First-principles data

[SOGGA] Y₄AgAl₃ in Pmmm: calculated band gap = 0.0 eV
[r2SCANh] wurtzite BP in P6₃mc, uniaxially strained by +3% along [112̄0]: calculated band gap = 1.3 eV [lab value: unstrained BP (zinc blende, F-43m): band gap = 2.02 eV (single crystal, 298 K, indirect, photo-emf at Au contact)]
[HSE06] In₃Al₂P₂As₃ in R3m, +0.5% equibiaxial strain in (0001): calculated band gap = 1.2 eV
[HSE06] Ba₄TlIn₃Sb₄ in Cm: calculated band gap = 0.5 eV
[r²SCAN] DyIrSi₃ in I4mm, uniaxially strained by -2% along [100]: calculated band gap = 0.0 eV
[HISS+SOC] In₄GaN₃As₂ in R3m: calculated band gap = 0.0 eV
[HSE06] Zr3CdC in Pm-3m, on the lattice of Zr3InC: calculated band gap = 0.0 eV
[LAK] Sn2InN in R3m: calculated band gap = 0.0 eV
[WC] HfVGa in P4/nmm: calculated band gap = 0.0 eV
[HSE06+D3(BJ)] VZrS₃Te in P3m1, cell parameters taken from HfZrS₃Te: calculated band gap = 0.0 eV
[r²SCAN] K₂TiTeO₆ in Fm3̄m, cell parameters taken from K₂HfTeO₆: calculated band gap = 1.4 eV
[HSE06] CaF₂ in Pnma: calculated band gap = 10.0 eV [lab value: CaF2 (Fm-3m): band gap = 12.0 eV]
[HSE06] NbPtGa in F4̄3m: calculated band gap = 1.1 eV
[r²SCAN] V6Cu3Ag in Amm2: calculated band gap = 0.0 eV
[r2SCAN+SOC] Co₂FeGa in P4/mmm, cell parameters taken from Co₂FeAl: calculated band gap = 0.0 eV [lab value: unstrained Co2FeGa (Fm-3m): band gap = 0 eV (metallic, no gap)]
[HSE06] SrZn₂As₂ in P3̄m1: calculated band gap = 1.2 eV
[LDA] MoSi2-type Ti₂Pd in I4/mmm: calculated band gap = 0.0 eV
[r2SCAN+D3(BJ)+SOC] Ag₂CdSiS₄ in Pmn2₁, -2.4% equibiaxial strain in (010): calculated band gap = 1.5 eV [lab value: unstrained Ag2CdSiS4 (Pmn21): band gap = 2.56 eV (powder, diffuse reflectance)]
[HSE06] SrPtGeSi₂ in Fmm2: calculated band gap = 0.0 eV
[DD-r2SCANH] LiNaMoO₄ in I4̄: calculated band gap = 8.5 eV
[r²SCAN] AgCuZn₂ in P6₃/mmc, cell parameters taken from MgCuZn₂: calculated band gap = 0.0 eV
[HSE06] BaHfSb₂ in C2/m: calculated band gap = 0.0 eV
[OFR2] half-Heusler NbCoGe: calculated band gap = 1.2 eV
[HSE06] IrPtGeSi in Pmc2₁: calculated band gap = 0.0 eV